Computed values

[HISS] BiBr [P-1], substitutional Ge on the Bi site (site 3 of 4), 1/16 substitution: theoretical largest Eg near the Fermi energy = 0.536 eV, theoretical HOMO-LUMO gap = 0.536 eV, total magnetic moment per cell = 1 μ_B, largest atomic spin magnetic moment = 0.328 μ_B; vs expt.: undoped BiBr (C2/m): band gap = 0.22 eV (infrared absorption at room temperature)